First-principles data

Task: estimate the HSE06@PBE result for LiZnP (space group F-43m) (+0.75% uniaxial strain along [110]).
Answer: calculated minimum vertical band gap 2.578 eV

Q: What does GGA-PBE give for Cs2NaScI6 (space group Fm-3m)?
A: The calculated minimum vertical band gap is 2.179 eV.
Experiment gives it an optical gap of 3.1 eV (powder, diffuse reflectance).